Simulation summary

At the r²SCAN level, L12 lanthanum tristannide shows a modulus of rigidity (G) of 24 GPa and a modulus of elasticity of 64 GPa. In the lab, it shows a Young's modulus of 64 GPa (nanoindentation).
At the r2SCAN+rVV10 level, Ag2RaSiSe4 (space group I222) shows a modulus of rigidity (G) of 15 GPa and a modulus of elasticity of 41 GPa.
At the r²SCAN level, ZrSc7N8 (space group Fm-3m) shows a modulus of rigidity (G) of 173 GPa and a modulus of elasticity of 411 GPa.
According to r²SCAN, Pr9NaSi6O24S2 (space group P3) has a modulus of rigidity (G) of 55 GPa and a modulus of elasticity of 143 GPa.
According to r2SCAN+rVV10, Cd14GeTe16 (space group Pmm2) has a modulus of rigidity (G) of 13 GPa and a modulus of elasticity of 35 GPa.
At the r²SCAN level, NiFe4Sb4 (space group I4/m) shows a modulus of rigidity (G) of 18 GPa and a modulus of elasticity of 50 GPa.
According to r²SCAN, MoWBa2O8 (space group I-4) has a modulus of rigidity (G) of 26 GPa and a modulus of elasticity of 69 GPa.
According to r²SCAN, Bi3Au5ReSb9 (space group P-3) has a modulus of rigidity (G) of 35 GPa and a modulus of elasticity of 93 GPa.
At the r2SCAN+rVV10 level, Pd9Hf3K2As3P4 (space group P-6) shows a modulus of rigidity (G) of 54 GPa and a modulus of elasticity of 142 GPa.
At the r²SCAN level, Sn4Zr9N6 (space group R-3m) shows a modulus of rigidity (G) of 94 GPa and a modulus of elasticity of 237 GPa.
According to r²SCAN, Sc5As4Te (space group Immm) has a modulus of rigidity (G) of 59 GPa and a modulus of elasticity of 143 GPa.
According to r²SCAN, Cu4PdEr (space group F-43m) has a modulus of rigidity (G) of 48 GPa and a modulus of elasticity of 128 GPa.
At the r²SCAN level, Nb2TiSr2Rb2O10 (space group Ccc2) shows a modulus of rigidity (G) of 43 GPa and a modulus of elasticity of 109 GPa.
At the r²SCAN level, ZnTlKB2O5 (space group P-1) shows a modulus of rigidity (G) of 8 GPa and a modulus of elasticity of 21 GPa.
According to r²SCAN, Pd2Ir3Os2 (space group R-3m) has a modulus of rigidity (G) of 154 GPa and a modulus of elasticity of 397 GPa.
At the r²SCAN level, Lu2ZrN3 (space group P63/mmc) shows a modulus of rigidity (G) of 151 GPa and a modulus of elasticity of 365 GPa.
According to r²SCAN, Co3FeY2Ce2Si4 (space group Cmm2) has a modulus of rigidity (G) of 49 GPa and a modulus of elasticity of 121 GPa.
According to r²SCAN, Os3Th4 (space group I-43d) has a modulus of rigidity (G) of 22 GPa and a modulus of elasticity of 61 GPa.
At the r²SCAN level, β-sodium lithium sulfate shows a modulus of rigidity (G) of 25 GPa and a modulus of elasticity of 64 GPa.
At the r²SCAN level, SrCaO4H2 (space group P21/m) shows a modulus of rigidity (G) of 18 GPa and a modulus of elasticity of 48 GPa.
According to GGA-PBEsol, Au2Ta5TiHf2 (space group Pmma) has a modulus of rigidity (G) of 58 GPa and a modulus of elasticity of 157 GPa.
At the r²SCAN level, Co3FeMnSi (space group P3m1) shows a modulus of rigidity (G) of 123 GPa and a modulus of elasticity of 313 GPa.
At the r2SCAN+rVV10 level, Sr5Pt2CuAgSb4Cl2 (space group P2/m) shows a modulus of rigidity (G) of 26 GPa and a modulus of elasticity of 66 GPa.
According to r2SCAN+U, FeTi3O8 (space group Immm) has a modulus of rigidity (G) of 98 GPa and a modulus of elasticity of 254 GPa.
At the r2SCAN+U level, Ca2Os2O7 (space group Fd-3m) shows a modulus of rigidity (G) of 100 GPa and a modulus of elasticity of 252 GPa.
According to r²SCAN, CsRbLa2Th2Ti2O12 (space group P4mm) has a modulus of rigidity (G) of 42 GPa and a modulus of elasticity of 109 GPa.
According to r²SCAN, Fe4MoGe4 (space group I4/m) has a modulus of rigidity (G) of 47 GPa and a modulus of elasticity of 117 GPa.
At the r²SCAN level, TiVC2 (space group I41/amd) shows a modulus of rigidity (G) of 217 GPa and a modulus of elasticity of 521 GPa.
At the r²SCAN level, BeNa2SiSe4 (space group C2/c) shows a modulus of rigidity (G) of 14 GPa and a modulus of elasticity of 35 GPa.
At the r²SCAN level, SnPt8 (space group I4/mmm) shows a modulus of rigidity (G) of 57 GPa and a modulus of elasticity of 160 GPa.
According to r²SCAN, Al7GaCu4Ni4 (space group P4mm) has a modulus of rigidity (G) of 73 GPa and a modulus of elasticity of 190 GPa.
At the r²SCAN level, Ti6Au2N5 (space group R-3m) shows a modulus of rigidity (G) of 111 GPa and a modulus of elasticity of 286 GPa.